At the GGA-PBE level, a two-dimensional crystal of SnSSe (biaxially strained in plane by -0.8%) (remark: without LO-TO splitting) shows a top zone-centre optical mode of 316 1/cm.
At the SevenNet-0 (machine-learned potential) level, tetragonal AgLiF$_{2}$ (P4/mmm) (remark: without LO-TO splitting) shows a top zone-centre optical mode of 352 1/cm.
According to GGA-PBE, hexagonal PdFe (P6$_{3}$/mmc) (remark: without LO-TO splitting) has a top zone-centre optical mode of 229 1/cm.
According to r2SCAN+rVV10, CsCl-type AgGd (Pm-3m) (remark: without LO-TO splitting) has a top zone-centre optical mode of 112 1/cm.
According to MACE-MPA-0 (machine-learned potential), monoclinic ZrTaGe2Si2 (C2, #5) (remark: without LO-TO splitting) has a top zone-centre optical mode of 328 1/cm.
In experiments on HgNa4P2 (R-3m), the highest zone-centre phonon is 350 cm⁻¹ (powder, far-infrared absorption). At the r²SCAN level, rhombohedral HgNa$_{4}$P$_{2}$ (R-3m) (remark: without LO-TO splitting) shows a top zone-centre optical mode of 342 1/cm.
At the GGA-PBEsol level, InGaAlP3 (Imm2) (remark: without LO-TO splitting) shows a top zone-centre optical mode of 426 1/cm.
At the MACE-MPA-0 (machine-learned potential) level, orthorhombic ZnSiO$_{3}$ (Imm2) (remark: without LO-TO splitting) shows a top zone-centre optical mode of 836 1/cm.
In experiments on unstrained Sn (beta-Sn, body-centred tetragonal, I41/amd), the highest zone-centre phonon is 125.1 cm⁻¹ (300 K, Raman scattering). At the PW91 level, β-Sn (under biaxial strain of +2% in the (001) plane, other dimensions fixed) (remark: without LO-TO splitting) shows a top zone-centre optical mode of 104 1/cm.
When unstrained SiO2 (rutile (stishovite), P42/mnm) is measured, the highest zone-centre phonon is 967 cm⁻¹ (Raman scattering). According to CHGNet 0.3.0 (machine-learned potential), beta-quartz SiO$_{2}$ (+1% uniaxial strain parallel to [0001]) (remark: without LO-TO splitting) has a top zone-centre optical mode of 1131 1/cm.
According to SevenNet-l3i5 (machine-learned potential), orthorhombic ordered Ta$_{0.5}$Nb$_{0.5}$P (Pmma) (remark: without LO-TO splitting) has a top zone-centre optical mode of 374 1/cm.
According to MACE-MPA-0 (machine-learned potential), monoclinic Sn$_{3}$TiS$_{6}$Se$_{2}$ (Cm) (remark: without LO-TO splitting) has a top zone-centre optical mode of 303 1/cm.